Simulation summary

Within PBE, Na7LiCaAs (No. 129) (without spin polarization) is found to have a formation energy of -0.28 eV/atom. Within r2SCAN+U, tavorite-type vanadium fluorophosphate is found to have a spin polarisation of a current along its best direction of 0.0 %, a largest altermagnetic splitting of 0.00 eV, a mean altermagnetic splitting of 0.000 eV and a lead of the best altermagnetic order over the best other of -2.8 meV per magnetic atom. Within r2SCAN, KPtAs (P213) is found to have a density of 6.86 g/cm³, an energy above competing phases of -71 meV/atom, a cohesive energy of 3.79 eV/atom and a states at Fermi level of 0.19 per eV per atom. Within r2SCAN, GdHfB8 (No. 65) is found to have a magnetic moment of 0.00 μB/atom. Within HSE06, Ba4TiSi3O12 (No. 1) is found to have a magnetic moment of 0.00 μB/atom. Ti3PbH (No. 221) was studied in PBEsol (remark: the magnetic order is undecided), where its magnetic moment equals 0.15 μB/atom. Hf3ZrC4 (No. 221) was studied in r2SCAN, where its volume equals 12.6 Å³/atom. cobalt manganite (CoMn2O4) (No. 70) was studied in r2SCAN+U (remark: the magnetic order is undecided), where its magnetic moment equals 0.00 μB/atom. Measurements on CoMn2O4 (spinel) find a saturation moment per atom of 0.014 μB (4 K). CsFeSeS (No. 12) was studied in r2SCAN+rVV10, where its density equals 4.20 g/cm³, its energy above competing phases equals -11 meV/atom and its cohesive energy equals 3.92 eV/atom. CaGeSi (No. 63) was studied in PBE, where its formation energy equals -0.25 eV/atom. gallium vanadate (GaVO4) (No. 109) was studied in HSE06, where its calculated band gap equals 2.05 eV. Within r2SCAN, Hf2MnCo4Sn (No. 227) is found to have a volume of 14.4 Å³/atom. potassium dititanate (K2Ti2O5) (No. 129) was studied in r2SCAN, where its calculated band gap equals 3.41 eV. LaAuTe (No. 216) was studied in PBE, where its density equals 7.53 g/cm³, its energy above competing phases equals 179 meV/atom and its cohesive energy equals 4.25 eV/atom. CeGa2 (No. 227) was studied in PBE, where its largest atomic moment equals 0.79 μB, its magnetisation equals 0.18 T, its size of the spin polarisation at Fermi level equals 69 % and its lead of parallel spins over the best other order equals 12 meV per magnetic atom. Experimentally, CeGa2 (P6/mmm) has a saturation moment per atom of 0.4667 μB. YAlF6 (No. 225) was studied in r2SCAN0, where its volume equals 15.5 Å³/atom. barium amide (Ba(NH2)2) (No. 107) was studied in r2SCAN, where its magnetic moment equals 0.00 μB/atom. Within HSE06, CaCO3 (P-62c) is found to have a calculated least direct gap of 6.69 eV, a density of 2.63 g/cm³ and an energy above competing phases of 35 meV/atom. Measurements on CaCO3 (calcite, R-3c) find a density of 2.71 g/cm³ (298 K). Ag2In2GeS6 (Cc) was studied in r2SCAN+rVV10, where its density equals 4.67 g/cm³, its energy above competing phases equals -3 meV/atom and its cohesive energy equals 3.63 eV/atom. In experiments on it, the density is 4.653 g/cm³ (monoclinic, calculated from X-ray cell). Within r2SCAN, Cs2NaMn3Sn3 (No. 191) is found to have a magnetic moment of 0.00 μB/atom. La3Pd2Au2Zn4 (Immm) was studied in r2SCAN, where its bulk modulus equals 84 GPa. Within r2SCAN, TiMnIr2 (No. 225) is found to have a density of 13.97 g/cm³, an energy above competing phases of -54 meV/atom, a cohesive energy of 6.32 eV/atom and a states at Fermi level of 0.12 per eV per atom. Within HSEsol, Ac3SbSe3 (R3c) is found to have a magnetic moment of 0.00 μB/atom. Within vdW-DF3-opt2, indium oxybromide (InOBr) (No. 59) is found to have an exfoliation energy of 13.9 meV/Å².